Simulation summary

crystal & symmetry & system & theory & result & observed \\
\hline
EuSnN$_2$ & P3m1, no. 156 & - & PBE & lattice constant a 3.752 Å; lattice constant c 6.030 Å; density 6.747 g/cm³; mean distance to the nearest neighbour 2.171 Å & - \\
4H-SiC & - & (0001) biaxial strain, ε = -0.5% & PBEsol & lattice constant a 3.064 Å; lattice constant c 10.09 Å; density 3.245 g/cm³; mean distance to the nearest neighbour 1.879 Å; shortest distance from Si to its first shell of neighbours 1.877 Å; longest distance from Si to its first shell of neighbours 1.894 Å & unstrained SiC (4H, P63mc): a = 3.08 Å (may contain about 1 at% Al, X-ray diffraction), density 3.2 g/cm³ \\
KNaH$_2$Te$_2$ & Pm, no. 6 & uniaxially strained by +1.2% along [010] & PBE & lattice constant a 4.647 Å; lattice constant b 5.485 Å; lattice constant c 7.002 Å; density 3.021 g/cm³; mean distance to the nearest neighbour 2.166 Å; shortest distance from Na to its first shell of neighbours 3.226 Å & - \\
V$_4$Ni$_3$AgO$_{12}$ & C2/m, no. 12 & - & PBE+U & lattice constant a 10.38 Å; lattice constant b 7.441 Å; lattice constant c 7.374 Å; β of the conventional cell 134.3 ° & - \\
SnGeSi$_2$O$_8$ & Imm2, no. 44 & - & PBEsol & lattice constant a 6.179 Å; lattice constant b 6.321 Å; lattice constant c 5.761 Å; density 5.543 g/cm³; mean distance to the nearest neighbour 1.812 Å; shortest distance from O to its first shell of neighbours 1.761 Å & - \\
SnSi5C3Ge3 & P3m1 & -1% uniaxial strain along [0001] & PBE & lattice constant a 3.591 Å; lattice constant c 17.85 Å; density 4.274 g/cm³; mean distance to the nearest neighbour 2.077 Å; shortest distance from C to its first shell of neighbours 1.885 Å; longest distance from C to its first shell of neighbours 2.140 Å & - \\
Y$_2$Fe$_3$Co$_4$B$_3$ & P6/mmm, no. 191 & - & PBE & lattice constant a 5.032 Å; lattice constant c 12.91 Å & - \\
HfTi$_3$O$_8$ & Cmmm, no. 65 & uniaxially strained by -1.5% along [010] & PBEsol & lattice constant a 6.542 Å; lattice constant b 6.496 Å; lattice constant c 6.056 Å; density 5.809 g/cm³; mean distance to the nearest neighbour 1.958 Å; shortest distance from Ti to its first shell of neighbours 1.944 Å & - \\
In2Al3P4As & R3m & - & PBEsol & lattice constant a 4.012 Å; lattice constant c 49.13 Å; density 3.704 g/cm³; mean distance to the nearest neighbour 2.404 Å & - \\
HfMoNi & Imma, no. 74 & (001) biaxial strain, ε = -1% & PBEsol & lattice constant a 4.889 Å; lattice constant b 4.983 Å; lattice constant c 7.567 Å; density 12.00 g/cm³; mean distance to the nearest neighbour 2.609 Å; shortest distance from Mo to its first shell of neighbours 2.444 Å & - \\
ScGa2AlO6 & R3 & - & PBEsol & lattice constant a 5.042 Å; lattice constant c 13.41 Å; density 5.187 g/cm³; mean distance to the nearest neighbour 1.924 Å; shortest distance from Ga to its first shell of neighbours 1.923 Å; longest distance from Ga to its first shell of neighbours 2.095 Å & - \\
In$_2$AlGaAs$_4$ & P3m1, no. 156 & at p = 6 GPa & PBEsol & lattice constant a 4.033 Å; lattice constant c 13.34 Å; density 5.532 g/cm³; mean distance to the nearest neighbour 2.442 Å; shortest distance from As to its first shell of neighbours 2.398 Å; longest distance from As to its first shell of neighbours 2.562 Å & - \\
SnGeSi$_4$N$_8$ & Pm, no. 6 & (001) biaxial strain, ε = +3% & PBE & lattice constant a 8.184 Å; lattice constant b 3.130 Å; lattice constant c 7.844 Å; density 3.995 g/cm³; mean distance to the nearest neighbour 1.788 Å; shortest distance from Si to its first shell of neighbours 1.728 Å & - \\
TiTaWSi$_6$ & P2, no. 3 & uniaxially strained by -1.5% along [001] & r2SCAN & lattice constant a 4.696 Å; lattice constant b 6.511 Å; lattice constant c 4.645 Å; density 7.799 g/cm³; mean distance to the nearest neighbour 2.529 Å; shortest distance from W to its first shell of neighbours 2.562 Å & - \\
WP$_2$ & C2/m, no. 12 & uniaxially strained by +3% along [001] & PBEsol & lattice constant a 8.459 Å; lattice constant b 3.127 Å; lattice constant c 7.675 Å; density 9.286 g/cm³; mean distance to the nearest neighbour 2.383 Å; shortest distance from P to its first shell of neighbours 2.192 Å & WP2 (alpha, monoclinic OsGe2-type, C2/m): a = 8.49, b = 3.162, c = 7.456 Å (single crystal, single-crystal X-ray diffraction, on the paper's own axes); unstrained WP2 (α, C2/m): density 9.3 g/cm³ \\
TiSn$_2$S$_6$ & P$\bar{3}$m1, no. 164 & (0001) biaxial strain, ε = +0.8% & PBE+D3(BJ) & lattice constant a 3.607 Å; lattice constant c 17.07 Å; density 4.125 g/cm³; mean distance to the nearest neighbour 2.533 Å; shortest distance from Sn to its first shell of neighbours 2.565 Å; longest distance from Sn to its first shell of neighbours 2.566 Å & - \\